Computed values

SOGGA run on Nb2FeNi9 in P4/mmm finished: net spin moment = 0.35 μ_B/atom
DFT (PBEsol) run on ordered Tl2Cd0.5Hg0.5Se2 in P2/m finished: 50th-percentile optical transition energy = 2.789 eV
DFT (PBEsol) run on HgZr2Mo in P4/mmm finished: E_f = -0.22 eV atom⁻¹
r2SCAN+D3(BJ) run on Mo2NbSnS8 in Amm2, uniaxial [001] strain of -2.4% finished: mean atomic volume = 19.5 Å3/atom
r2SCAN+rVV10 run on GeI2 (germanium diiodide) in P63mc, in the GeAt2 lattice finished: calculated min. direct gap = 2.311 eV [lab value: unstrained GeI2 (P-3m1): band gap = 2.59 eV (optical measurement)]
DFT (PBEsol) run on Tl2NiCl5 in I4mm finished: E_f = -0.79 eV atom⁻¹
hybrid DFT (HSE06) run on LuBiO4 in I41/a finished: lattice parameter a = 5.259 Å, cell length c = 11.04 Å, volumetric mass density = 9.742 g/cm3, average nearest-neighbor distance ⟨dNN⟩ = 2.053 Å
DFT (r2SCAN) run on Mg7S2Se2Te3 in R3m finished: mean atomic volume = 28.1 Å3/atom
r2SCAN+rVV10 run on In2STe2 in R-3m finished: mean atomic volume = 28.5 Å3/atom
DFT (LDA) run on YLiO2 in P63/mmc finished: E_f = -3.22 eV atom⁻¹
SevenNet-0 (machine-learned potential) run on YCuGa in C2/m finished: GH = 18.05 GPa, E_VRH = 50.02 GPa, ν_VRH = 0.386, longitudinal sound velocity vl (polycrystalline) = 3.894 km s⁻¹, polycrystalline transverse sound velocity = 1.680 km s⁻¹, elastic Debye temperature θD = 210.9 K
AK13 run on Sb4Ta2O11 in P-1, -1.5% (001) biaxial strain finished: hole effective mass (harmonic mean over directions) = 3.010 m₀
DFT (PBEsol) run on InS (indium monosulfide) in Pnnm, uniaxial [001] strain of +1% (remark: doubtful: it relaxed to a cell whose proportions differ from the given one's by over 8%) finished: mean atomic volume = 22.9 Å3/atom [lab value: unstrained InS (Pnnm): volume = 23.29 Å³/atom (diffraction)]
DFT (r2SCAN) run on Al2Ga2Sb3As in P3m1 finished: volumetric mass density = 4.780 g/cm3, average nearest-neighbor distance ⟨dNN⟩ = 2.584 Å, lattice parameter a = 4.253 Å, cell length c = 14.05 Å, average nearest-neighbor distance at the 4-coordinate Sb site = 2.641 Å
hybrid DFT (HSE06) run on NiGaSi2O6 in R3, R3 atomic arrangement with 46% mixed pairs finished: net spin moment = 0.10 μ_B/atom
B1WC run on Bi2WO6 in C2/m, -1.5% uniaxial strain along [010] finished: calculated Eg = 3.10 eV
DFT (r2SCAN) run on Ba2ScBiZr2O9 in Cmmm finished: 50th-percentile optical transition energy = 6.718 eV
r2SCAN+D3(BJ) run on ordered BiSbSe0.5Te2.5 in Cm finished: calculated Eg = 0.47 eV
DFT (r2SCAN) run on Co2Ni2PtAl5 in P2/m finished: volumetric mass density = 7.771 g/cm3, average nearest-neighbor distance ⟨dNN⟩ = 2.470 Å, lattice parameter a = 6.489 Å, b-axis length = 2.855 Å, cell length c = 6.520 Å, angle between the a and c axes of the conventional cell = 90.29 °
CHGNet 0.3.0 (machine-learned potential) run on MoZrTi2O8 in P422, at 4.5 gigapascals finished: mean atomic volume = 10.5 Å3/atom
DFT (LDA) run on C28H32CdO9 in C2 (remark: doubtful: it includes the strain energy of another functional's geometry) finished: E_f = -0.41 eV atom⁻¹
DFT (LDA) run on Mn2Mo2Cr3Ru in Pmmm finished: net spin moment = 0.34 μ_B/atom
DD-RSH-CAM run on SrZrO3 (SZO) in R3c, in the SrTiO3 lattice finished: calculated min. direct gap = 7.249 eV
DFT (PBEsol) run on YMnC2 in Cmcm, 90-degree spiral spin configuration finished: lattice parameter a = 4.255 Å, b-axis length = 9.191 Å, cell length c = 4.749 Å, volumetric mass density = 6.003 g/cm3, average nearest-neighbor distance ⟨dNN⟩ = 1.841 Å